With r2SCAN, we obtain for Ag₂CdSiS₂Se₂ in C2, no. 5 (uniaxial strain ε = -0.8% along [010]) a cell volume per atom of 24 Å³/atom.
With LDA, we obtain for Y4Rh3Pt in P4/mmm (+3% biaxial strain in the (110) plane) a density of states N(E) averaged over approximately E_F ± 0.2 eV of 0.520 states/eV per atom.
With AM05, we obtain for Sc₂PdGa₂ in Amm2, no. 38 (at the lattice parameters of Sc₂NiGa₂) a density of states N(E) averaged over approximately E_F ± 0.2 eV of 0.692 states/eV per atom.
Calculations on ordered Cs₀.₅K₀.₅InF₃ in R3, no. 146 (+2.4% biaxial strain parallel to (101̄0)) with CHGNet 0.3.0+D3(BJ) (machine-learned potential) yield a strain energy E_s of -1.987 meV per atom and a mean in-plane stress σ_∥ (positive = tensile) of 0.363 GPa.
With MS1, we obtain for Hf₂Pt₃Cu₃ in Pmmm, no. 47 a density of states N(E) averaged over approximately E_F ± 0.2 eV of 0.680 states/eV per atom.
With MACE-MPA-0 (machine-learned potential), we obtain for ordered In₀.₇₅Ga₀.₂₅P₀.₇₅Sb₀.₂₅ in Amm2, no. 38 an E_f of -0.2 eV atom⁻¹.
With DSH, we obtain for Li₂HgGeS₂Se₂ in Fmm2, no. 42 (-1% biaxial strain parallel to (001)) a calculated band gap of 2.7 eV.
With r2SCAN, we obtain for silver aluminum oxide (AgAlO₂) in Pna2₁, no. 33 ((001)-plane biaxial strain: +1%, cell clamped out of plane) a median ħω of optical transitions of 8.288 eV, a strain energy E_s of 1.675 meV per atom and a mean in-plane stress σ_∥ (positive = tensile) of 2.494 GPa.
Calculations on Mg₅La in P4/mmm, no. 123 with HSE06 yield a calculated band gap of 0.0 eV.
Calculations on Ru₃CoCu₆Al₂ in Cm, no. 8 (uniaxial strain ε = +3% along [010]) with PBEsol yield a total magnetic moment per atom of 0.2 μB per atom.
Calculations on Ti₃Co₂Cu in P4/mmm, no. 123 with r2SCAN yield an a of 2.969 angstrom, a unit-cell parameter c of 9.049 angstrom, a ρ_calc of 6.766 g/cm^3 and a mean distance to the closest neighbouring atom of 2.571 angstrom.
With SCAN+rVV10, we obtain for Fe₂CoMn₃ in P2/m, no. 10 ((010)-plane biaxial strain: -1.5%, cell clamped out of plane) a density of states N(E) averaged over approximately E_F ± 0.4 eV of 1.056 states/eV per atom and a maximum atom-resolved spin moment of 2.115 μ_B.
With PET-OMAD-S (machine-learned potential), we obtain for Li4Zn3 in R-3m (started as R-3m) an E_f of -0.1 eV atom⁻¹.
Calculations on PtN2 in Pa-3 (-1.6% biaxial strain in the (001) plane) with HISS (remark: doubtful) yield a hole effective mass (harmonic mean over directions) of 0.300 mₑ.
Calculations on Fe6In2SnPb3 in Imm2 (at 9 GPa) with r2SCAN (remark: not the ground state) yield a calculated band gap of 0.0 eV.
With r2SCAN, we obtain for ordered AgGaS₀.₅Te₁.₅ in Pm, no. 6 (P1 atomic arrangement with 50% mixed pairs) an E_f of -0.3 eV atom⁻¹.
With HSE06, we obtain for ZrNbCN in Pmma, no. 51 (+1% biaxial strain parallel to (001)) a density of states N(E) averaged over approximately E_F ± 0.2 eV of 0.171 states/eV per atom.
With r2SCAN, we obtain for Sn₃S₂Se₂Te₂ in P3m1, no. 156 (remark: doubtful: it includes the strain energy of another functional's geometry) an E_f of -0.3 eV atom⁻¹.
With PBEsol+D3(BJ), we obtain for C₃₂H₃₀O₈S₂ in P1̄, no. 2 (at 0.5 GPa) (remark: doubtful: the result may have an error that comes from the set-up or the analysis) an average electron effective mass of 4.14 mₑ.
Calculations on Mg2Cu in P-3m1 with PET-OMat-S (machine-learned potential) yield an E_f of 0.1 eV atom⁻¹. In experiments on Mg2Cu (Fddd), the formation enthalpy is -29.41 kJ/mol, or -0.1016 eV/atom (calorimetry).
With HSE06, we obtain for Nb₇Ni in R3̄m, no. 166 (uniaxial strain ε = -0.5% along [112̄0]) a density of states N(E) averaged over approximately E_F ± 0.4 eV of 0.739 states/eV per atom, a strain energy E_s of 0.232 meV per atom and a σ (uniaxial, tension positive) of -0.745 GPa.
With PBEsol, we obtain for Mn₃CoGa₄ in P4/mmm, no. 123 a total magnetic moment per atom of 0.9 μB per atom.
Calculations on Sr₂ZnPBi in Cmc2₁, no. 36 (at 2 GPa) with r2SCAN yield an a of 4.396 angstrom, a b lattice parameter of 16.16 angstrom, a unit-cell parameter c of 7.863 angstrom, a ρ_calc of 5.717 g/cm^3, a mean distance to the closest neighbouring atom of 2.769 angstrom and a minimum first-shell distance around Bi of 2.943 angstrom.
With r2SCAN+D3(BJ), we obtain for C₂₀H₈N₂S₄ in P2₁/c, no. 14 (at 0.5 GPa) a cell volume per atom of 11 Å³/atom. Measurements on C20H8N2S4 (P21/c) at ambient pressure find a volume of 11.75 Å³/atom (173 K, diffraction).